First-principles data

- bismuth antimonate (Cmmm, orthorhombic), (001) in-plane biaxial strain of +1.6%: r2SCAN+SOC computed minimum direct energy gap 2.110 eV
- CsCl-type ScAg: DFT-LDA mean atomic volume 18.7 Å^3/atom; vs experiment: volume = 19.86 Å³/atom (diffraction)
- SnSi5 (Imm2, orthorhombic), external pressure of 1.5 GPa: MACE-MPA-0 (machine-learned potential) (remark: without LO-TO splitting) maximum zone-center phonon frequency (no LO-TO splitting) 436 cm-1
- Hf2P2S (P-3m1, trigonal): PET-OMAD-S+D3(BJ) (machine-learned potential) (remark: doubtful: it relaxed to a cell whose proportions differ from the given one's by over 8%) mean atomic volume 16.4 Å^3/atom
- Cu2PF (P-4m2, tetragonal): DFT (PBE) density of states within about 0.2 eV of the Fermi energy 0.282 states/eV per atom, Fermi velocity averaged over the Fermi surface 5.840 10⁵ m/s
- γ-Fe2SiO4 (Fd-3m): PET-OMat-S (machine-learned potential) mean atomic volume 10.3 Å^3/atom; vs experiment: volume = 9.98 Å³/atom (293 K, diffraction)
- TiSiC2 (R3m, rhombohedral): PBE0 computed band-gap energy 2.75 eV
- Al3BN4 (P-43m, cubic): r2SCAN+D4 static relative permittivity 9.6